First-principles data

According to r²SCAN, LiVTe2 (space group P63/mmc) (+1% biaxial strain in the (0001) plane) (remark: without LO-TO splitting) has a highest zone-center phonon frequency of 326 cm-1.
According to r²SCAN, Be2SSe (space group I-42d) (at 16 GPa) has a change in volume of -13.02 %.
At the GGA-PBEsol level, rhombohedral Cd1 F6 Pd1 (space group R-3) (remark: doubtful: two programs disagree under PBEsol) shows a mean lattice thermal conductivity at 300 K of 3.147 W/(m K), a lattice thermal conductivity across the c axis at 300 K of 2.710 W/(m K), a lattice thermal conductivity along the c axis at 300 K of 4.020 W/(m K) and a mean lattice thermal conductivity at 300 K with a single isotope of each element of 3.154 W/(m K).
At the MGGAC level, rhombohedral Ba2 Mn1 O8 Re1 Sr1 (space group R3m) shows a net magnetic moment of 0.31 μB/atom.
According to PET-MAD-S 1.6 (machine-learned potential), Hf2CSe (space group R-3m) has a lowest optical phonon at the zone centre (negative if imaginary) of 127.0 cm⁻¹.
According to HSE, monoclinic C1 N1 Ta2 Zr2 (space group P2/m) has a volume of 14.9 Å³/atom.
According to HSE, monoclinic Co2 Ni2 Ru1 (space group C2/m) (remark: doubtful: the cell isn't fully relaxed) has a volume of 12.4 Å³/atom.
According to SevenNet-0 (machine-learned potential), trigonal Au2 Ba1 La1 Sn2 (space group P-3m1) has a volume of 29.4 Å³/atom.
According to PET-OMAD-S (machine-learned potential), hexagonal Ag1 Mg1 Sb1 (space group P63mc) has a bulk modulus of 65 GPa.
At the rVV10 level, monoclinic Ca1 Cl1 O1 (space group C2/m) shows a lowest optical phonon at the zone centre (negative if imaginary) of 95.80 cm⁻¹.
According to HSE03, tetragonal Fe2 Pb1 S4 (space group I4/m) has a mean electron effective mass of 0.63 m_e.
At the GGA-PBEsol level, monoclinic ordered Al0.75In0.25As0.25Sb0.75 (space group Cm) (remark: doubtful) shows a mean electron effective mass of 0.15 m_e.
At the OFR2 level, Hf2AlN MAX phase (space group P63/mmc) shows a volume of 15.4 Å³/atom.
According to GGA-PBEsol, orthorhombic Mo2 Pt1 Ta1 (space group Ama2) has a density of states within about 0.2 eV of the Fermi level of 1.076 states/eV per atom, a shear modulus (Hill average) of 103.6 GPa, a Young's modulus (Hill average) of 275.4 GPa, a Poisson's ratio (Hill average) of 0.330, a longitudinal speed of sound in a polycrystal of 5.226 km/s and a transverse speed of sound in a polycrystal of 2.635 km/s.
According to vdW-DF3-opt1, CsMgI3 (space group P63/mmc) (remark: without LO-TO splitting) has a highest zone-center phonon frequency of 279 cm-1.
According to SevenNet-0 (machine-learned potential), tetragonal Al1 Ta4 W5 (space group P4/mmm) (+1% (001) biaxial strain, out-of-plane dimension fixed) has an energy relative to the unstrained cell of 5.350 meV/atom and a mean in-plane stress, positive in tension of 5.018 GPa.
According to LDA, orthorhombic Hf1 In3 Nb2 Ti6 (space group Cmmm) has a computed band gap of 0.00 eV.
According to r2SCAN+D3(BJ), orthorhombic O6 Se1 Te1 (space group Pnn2) has a mean electronic relative permittivity of 4.195 and a long-wavelength refractive index (mean over directions) of 2.048.
According to PBEsol+D3(BJ), triclinic Ga2 Mg1 S3 Te1 (space group P1) (remark: doubtful) has a hole mass (harmonic mean over directions) of 0.515 m_e.
According to PBE0-1/3, orthorhombic ordered Ba2Si0.5Ge0.5O4 (space group Pmn21) (P = 16 GPa) has a volume of 14.1 Å³/atom.
According to GGA-PBEsol, cubic Ag1 Ca1 Co1 H6 (space group F-43m) has a static dielectric constant of 11.6.
According to PBE0, tetragonal ordered GaP0.4As0.6 (space group I-4m2) (constrained to the In5P2As3 lattice) has a computed band gap of 0.44 eV. Experiment gives unstrained GaP0.4As0.6 (alloy, F-43m) a band gap of 1.91 eV (300 K).
At the MACE-MPA-0 (machine-learned potential) level, tetragonal Co1 Ni5 (space group P4/mmm) (ε_[110] = -1.6%, uniaxial) shows a lowest optical phonon at the zone centre (negative if imaginary) of 106.6 cm⁻¹.
According to vdW-DF3-opt1, tetragonal Ba1 Ge2 Pd1 Rh1 (space group I-4m2) (constrained to the BaCoRhGe2 lattice) has a computed band gap of 0.00 eV.
According to r²SCAN, CdBeSe2 (space group Cm) (on the lattice of MgBeSe2) has a mean distance to the nearest neighbour of 2.309 Å and a mean distance from the Cd site to its 4 nearest neighbours of 2.599 Å.
According to PET-OMat-S (machine-learned potential), rhombohedral Ba2 Hg1 Ni1 (space group R3m) (constrained to the Ba2NiZn lattice) (remark: without LO-TO splitting) has a highest zone-center phonon frequency of 184 cm-1.
According to PET-MAD-S 1.6+D3(BJ) (machine-learned potential), tetragonal Ag1 Cd1 Cu1 Ge1 S4 (space group I-4) has a volume of 20.9 Å³/atom.
According to r²SCAN, trigonal ordered In0.5Ga0.5MoO4 (space group P-3m1) (remark: without LO-TO splitting) has a highest zone-center phonon frequency of 998 cm-1.
According to HSE06+BSE, wurtzite BeO (space group P63mc) (ε_[11-20] = +2%, uniaxial) has a binding energy of the lowest direct exciton of 0.652 eV, an energy of the lowest bright exciton of 8.698 eV and a refractive index at 589 nm with excitons of 1.794. Experiment gives unstrained BeO (bromellite (wurtzite type), P63mc) a refractive index of 1.719 (at 589 nm). Experiment gives unstrained BeO (wurtzite, P63mc) an exciton binding energy of 175 meV.
According to PET-OMat-S (machine-learned potential), tetragonal Nb1 O8 Sc1 Si2 (space group I-4m2) has a lowest optical phonon at the zone centre (negative if imaginary) of 141.2 cm⁻¹, a mean lattice thermal conductivity at 300 K of 13.31 W/(m K), a lattice thermal conductivity across the c axis at 300 K of 12.30 W/(m K), a lattice thermal conductivity along the c axis at 300 K of 15.33 W/(m K) and a mean lattice thermal conductivity at 300 K with a single isotope of each element of 13.35 W/(m K).
At the LDA level, orthorhombic Co1 W1 (space group Pmma) shows a lowest optical phonon at the zone centre (negative if imaginary) of 68.02 cm⁻¹.
At the r2SCAN+D3(BJ)-ATM level, orthorhombic ordered Mg0.5Cd0.25Zn0.25Te (space group Pmm2) (strained +3.38% in shear between [010] and [100]) shows a lowest optical phonon at the zone centre (negative if imaginary) of 35.80 cm⁻¹, a mean electronic relative permittivity of 6.178 and a long-wavelength refractive index (mean over directions) of 2.486.